Formula	Space group	System	Theory	Result	expt.
Ni3CoTe8	P-3m1, #164	-	r2SCAN+rVV10	G 25 GPa; elastic modulus (E) 66 GPa	-
Hg3Te2Cl2	I213, #199	-	r2SCAN+rVV10	K0 25 GPa	-
bayerite aluminum hydroxide	P21/c, #14	-	r2SCAN+D4	calculated E_gap 6.39 eV	-
BaSr2BiI3	P3121	(10-11) surface	DFT (r2SCAN)	surface energy per unit area 0.24 J/m^2	-
W5Ni2Rh2Ir7	Pm, #6	-	DFT (r2SCAN)	density 19.02 g/cm^3; crystal binding energy relative to isolated atoms 7.16 eV per atom; electronic DOS g(EF) 0.592 per eV per atom	-
LiCuCdGeS4	I-4, #82	-	HSE06's gap, shifted by Allen-Heine-Cardona theory (r2SCAN) and a learned potential's expansion (of a structure that only it relaxed)	renormalized bandgap at 300 K with phonons from r²SCAN 2.22 eV	-
Fe2AlB2	Cmmm, #65	-	DFT (r2SCAN)	atomic volume 9.1 Å³/atom	volume = 9.28 Å³/atom (diffraction)
silver bismuth sulfide	R-3m, #166	-	an optimally tuned hybrid (PBE-based)	tuned short-range exact-exchange mixing parameter 17.7 %; spatial spread of the Wannier orbital on which the hybrid functional is tuned 3.66 Å²	-